First-principles data

| formula | symmetry | case | theory | remark | top optical phonon [cm⁻¹] | experiment |
|---|---|---|---|---|---|---|
| Ca2OF2 | P-3m1, #164 | - | SevenNet-l3i5 (machine-learned potential) | without LO-TO splitting | 386 | - |
| Ga3Ru4Mg | R-3m, #166 | - | PET-OMat-S (machine-learned potential) | without LO-TO splitting | 322 | - |
| ordered Si0.5Ge0.5 | P-6m2, #187 | -1.5% biaxial strain in the (10-10) plane | GFN1-xTB (tight binding) | without LO-TO splitting | 392 | Si0.5Ge0.5 (diamond-type random alloy, Fd-3m): highest zone-centre phonon = 490 cm⁻¹ (film, 300 K, Raman scattering) |
| CCl3F3Si | C2/m, #12 | at 3 GPa | HSE06+D3 | without LO-TO splitting | 1238 | - |